First-principles data

According to MACE-MPA-0 (machine-learned potential), Sc₂Mg₃O₆ (space group R3m) has a heat of formation of -3.1 eV/atom.
According to DFT (PBEsol), PtTiSr₂O₆ (space group Fm-3m) has a heat of formation of -2.4 eV/atom.
According to DFT-LDA, WO₃ (space group P-42₁m) (remark: doubtful: it includes the strain energy of another functional's geometry) has a heat of formation of -2.4 eV/atom. Experimentally, WO3 (α) has a formation enthalpy of -842.9 kJ/mol (298 K).
According to MACE-MPA-0 (machine-learned potential), Ni₃Ir₃Mo₄ (space group P3m1) has a heat of formation of 0.1 eV/atom.
According to r²SCAN+D3(BJ), InYS₃ (space group Cmc2₁) has a heat of formation of -1.6 eV/atom.
According to PET-OMat-S (machine-learned potential), B2Al2AsSb3 (space group Fmm2) has a heat of formation of 0.2 eV/atom.
According to HSE06 hybrid DFT, Al₄Ga₂P₃Sb₃ (space group P-4m2) (P-4m2 atomic arrangement with 22% mixed pairs) has a heat of formation of -0.4 eV/atom.
According to r2SCAN meta-GGA, V₂P (space group Pnma) has a heat of formation of -0.9 eV/atom.
At the DFT (PBEsol) level, In₄NAs₃ (space group Pmm2) shows a heat of formation of -0.1 eV/atom.
At the DFT (PBEsol) level, NiRuY₂Ge₄ (space group Amm2) shows a heat of formation of -0.7 eV/atom.
According to HSE06+D3(BJ), NbTi₃Se₈ (space group P-6m2) (remark: doubtful: it includes the strain energy of another functional's geometry) has a heat of formation of -1.1 eV/atom.
At the DFT (PBEsol) level, Cu₃SrBaO₅ (space group C2/m) (C2/m atomic arrangement with 100% mixed pairs) shows a heat of formation of -1.5 eV/atom.
According to SCAN, B13P2 (space group R-3m) (remark: doubtful: it includes the strain energy of another functional's geometry) has a heat of formation of 0.1 eV/atom. Measurements on B13P2 (R-3m) find a formation enthalpy of -167 kJ/mol (298 K).
According to DFT (PBEsol), Cu₂GeSn₃O₆ (space group Cm) (remark: doubtful: it relaxed to a cell whose proportions differ from the given one's by over 8%) has a heat of formation of -1.1 eV/atom.
According to PET-MAD-S 1.6 (machine-learned potential), SiC (space group P63/mmc) (remark: doubtful: it includes the strain energy of another functional's geometry) has a heat of formation of 0.2 eV/atom. In the lab, SiC (F-43m) shows a formation enthalpy of -73.1 kJ/mol (give or take 0.033, at 298 K).
At the DFT-LDA level, C₁₄H₁₂F₄I₂N₂ (space group P2₁/c) shows a heat of formation of -0.4 eV/atom.